First-principles data

EuO2H2 (space group P-3m1); r2SCAN+U, with Eu²⁺ and U = 5 eV; bottom of the unoccupied 4f states (r2SCAN+U): 13.5 eV; r2SCAN+U energy of the highest occupied 4f state: 2.9 eV
LiNi3SiB (space group P6/mmm); r²SCAN; E_form: -0.39 eV per atom
NiKBr3 (space group Pnma); r2SCAN+rVV10; atomic volume: 25.5 Å3/atom
Fe3La4O12 (space group P-1); r2SCAN+U; E_form: -2.71 eV per atom
MnAs2O6 (space group P42/mnm); r2SCAN+U; atomic volume: 9.9 Å3/atom
HfNaON (space group R3m); r2SCAN+rVV10; atomic volume: 12.4 Å3/atom
DyPt2B (space group P6222); GGA-PBE; E_form: -1.01 eV per atom
AlOHF2 (space group Pnma); GGA-PBE; magnetic moment per atom: 0.00 μ_B/atom
zinc diselenide (ZnSe2) (space group P-421m); r2SCAN+D4; crystallographic density Dx: 5.04 g/cm3; energy relative to the most stable decomposition products: 100 meV atom⁻¹
CrNaCs2F5 (space group I4/mmm); r2SCAN+U+rVV10; largest local moment: 2.97 μ_B; μ_0M_s: 0.00 T; FM stabilisation energy against the most favourable competing order: -40 meV per magnetic atom
Bi2SiO4Cl2 (space group C2/c); HSE; calculated Eg: 3.94 eV
Heusler InNi2Mg (space group Fm-3m); r²SCAN; crystallographic density Dx: 7.44 g/cm3; energy relative to the most stable decomposition products: 13 meV atom⁻¹; energy of cohesion: 3.54 eV per atom; DOS at the Fermi level: 0.57 per eV per atom
CoYN2 (space group P4/mmm); r²SCAN; crystallographic density Dx: 6.34 g/cm3; energy of cohesion: 5.43 eV per atom; DOS at the Fermi level: 0.325 per eV per atom
PtGdGeH (space group P-6m2); r²SCAN; modulus of elasticity in shear: 65 GPa; modulus of elasticity in tension: 167 GPa
Mn2Ba2Sb2O (space group P63/mmc); r2SCAN+rVV10; current spin polarization P (maximized over direction): 0.0 %; maximum altermagnetic splitting ΔE_max: 0.00 eV; avg. altermagnetic splitting ΔE_avg: 0.000 eV; stabilization energy of the best altermagnetic state over the best non-altermagnetic state: -40.7 meV per magnetic atom
Sn2KRb (space group Cc); HSE; calculated Eg: 1.16 eV
Be4GdB (space group P6/mmm); r²SCAN; E_form: -0.05 eV per atom
InIr2Zr2 (space group P4/mbm); r²SCAN; E_form: -0.81 eV per atom
NdTeI (space group Pmmn); GGA-PBE; E_form: -1.44 eV per atom
potassium trisulfide (K2S3) (space group Cmc21); r2SCAN+rVV10; magnetic moment per atom: 0.00 μ_B/atom
rock-salt aluminum nitride; r²SCAN; crystallographic density Dx: 4.14 g/cm3; energy relative to the most stable decomposition products: 168 meV atom⁻¹; energy of cohesion: 5.65 eV per atom [measured: AlN (P63mc): density 3.23 g/cm³ (typical polycrystalline ceramic), cohesive energy 5.76 eV per atom (heats of formation)]
Co4Rb3O8 (space group C2); r2SCAN+U; calculated Eg: 1.24 eV
InGdSr2Te4 (space group I4/mmm); r²SCAN; atomic volume: 35.9 Å3/atom
LiF (space group Fm-3m), compare: elements; DFT-LDA; LDA equilibrium volume: 7.46 Å3/atom; formation energy in the local density approximation: -3.180 eV per atom [measured: volume 8.17 Å³/atom (diffraction), formation enthalpy -146.3 kcal/mol, or -3.172 eV/atom (rock-salt)]
MoFeTeO6 (space group P21212); r2SCAN+U; largest local moment: 3.46 μ_B; μ_0M_s: 0.00 T; FM stabilisation energy against the most favourable competing order: -8 meV per magnetic atom
TiFe2Ir (space group F-43m); r²SCAN; calculated Eg: 0.00 eV
Co3FeH (space group Pm-3m); GGA-PBE; E_form: 0.02 eV per atom
Sr4LiB3N6 (space group Im-3m); G0W0 with the Bethe-Salpeter equation (from r2SCAN) (remark: estimated for the indirect exciton, with the direct one at 4.26 eV); calculated Eg^opt (G0W0+BSE): 3.35 eV
hexagonal Laves phase Mn2Co3Ge (space group P63/mmc); r²SCAN; largest local moment: 3.84 μ_B; absolute value of the spin polarization at EF: 62 %
Pr2Tc3O9 (space group P-3c1); r²SCAN; atomic volume: 12.8 Å3/atom
bismuth triiodide (BiI3) (space group P-3m1); GGA-PBE; calculated minimum direct band gap: 0.36 eV [measured: BiI3 (R-3): smallest direct gap 1.96 eV (single crystal, spectroscopic ellipsometry)]
VCsI3 (space group P63/mmc); r²SCAN; largest local moment: 2.63 μ_B; μ_0M_s: 0.00 T; FM stabilisation energy against the most favourable competing order: -69 meV per magnetic atom [measured: ordered moment 1.64 μB (CsNiCl3 type, for V, neutron diffraction)]